Computed values

| crystal | space group | system | theory | remark | result | measured |
|---|---|---|---|---|---|---|
| wurtzite GeC | P63mc | - | PET-OMat-S (machine-learned potential) | - | volume 12 Å³ per atom | - |
| SrPbHfTiO6 | I-4 | +2% biaxial strain in the (100) plane | MACE-MPA-0 (machine-learned potential) | - | energy relative to the unstrained cell 6.346 meV/atom; mean in-plane stress, positive in tension 3.657 GPa | - |
| MgZn2O3 | No. 44 | - | mBJ | doubtful | hole mass (harmonic mean over directions) 1.232 m_e | - |
| rock salt LiH | - | +1.5% [110] uniaxial strain | GGA-PBE | - | energy relative to the unstrained cell 0.353 meV/atom; uniaxial stress, positive in tension 1.360 GPa | - |
| SnVGe2 | No. 25 | constrained to the SnSiGe2 lattice | GGA-PBE | - | net moment 0.3 μB per atom | - |
| hexagonal close-packed Pt | - | - | LDA | - | volume 15 Å³ per atom | Pt (Fm-3m): volume 15.08 Å³/atom (diffraction) |
| CoTe2 | - | sheet, +1% biaxial strain in its plane | MS2 | - | calculated band gap 0.0 eV | - |
| LaLuAl2O6 | No. 121 | -1% [110] uniaxial strain | r²SCAN0+D4 | - | calculated smallest direct gap 6.424 eV | - |
| Sr2ScNbO6 | No. 15 | - | SevenNet-l3i5+D3(BJ) (machine-learned potential) | without LO-TO splitting | top optical phonon 799 cm⁻¹ | - |
| Nb2HfN3 | No. 12 | - | PET-MAD-S 1.6 (machine-learned potential) | - | bulk modulus 248 GPa | - |
| LaLuGeI2 | - | sheet | HSE03 | - | calculated band gap 0.5 eV | - |
| ordered Ta0.5Nb0.5Co3 | No. 123 | biaxial ε∥ = -2.4%, (100) plane | GGA-PBE | - | calculated band gap 0.0 eV | - |
| AlB2N3 | No. 194 | - | PBE+D3(BJ) | - | lattice constant a 2.763 Å; lattice constant c 20.41 Å; density 2.232 g/cm³; mean distance to the nearest neighbour 1.595 Å; shortest distance from Al to its first shell of neighbours 1.595 Å; longest distance from Al to its first shell of neighbours 1.595 Å | - |
| ScGaAlN3 | No. 107 | - | SevenNet-0 (machine-learned potential) | without LO-TO splitting | top optical phonon 709 cm⁻¹ | - |
| CoI2 | - | sheet | PBE+U | doubtful | ionization potential 6.0 eV | - |
| ordered In0.5Ga0.5Se0.5Te0.5 | - | 2D form, biaxial strain ε∥ = +1.2% | SCAN | - | calculated smallest direct gap 0.750 eV | - |
| zinc blende GaBi | - | -1.6% [001] uniaxial strain | GGA-PBEsol | - | energy relative to the unstrained cell 0.874 meV/atom; uniaxial stress, positive in tension -0.568 GPa | - |
| omeiite (OsAs2) | No. 58 | - | r²SCAN | - | bulk modulus 181 GPa | - |
| lonsdaleite Si | - | +2.4% [0001] uniaxial strain | PET-OMAD-S (machine-learned potential) | - | lowest optical phonon at the zone centre (negative if imaginary) 101.0 cm⁻¹ | - |
| vacancy-ordered double perovskite Rb2PtBr6 | - | - | GGA-PBE | doubtful | hole mass (harmonic mean over directions) 1.345 m_e | - |
| MgGeN2 | No. 156 | shear strain of +2.25% between the [1-100] and [0001] directions | GW (G0W0@PBE) | - | calculated smallest direct gap 1.267 eV | MgGeN2 (Pna21): band gap 4.28 eV (film, optical transmittance) |
| Sb3InSe2Te4 | - | 2D form | GGA-PBE | doubtful | electron affinity 4.4 eV | - |
| ordered Sc0.5Al0.5N | No. 187 | - | LDA | - | density 3.677 g/cm³; mean distance to the nearest neighbour 2.012 Å; lattice constant a 3.485 Å; lattice constant c 4.291 Å; mean distance from the Sc site to its 5 nearest neighbours 2.066 Å | - |
| Li2NbSbO6 | R3 | - | LDA | doubtful | mean electron mass 0.83 electron masses | - |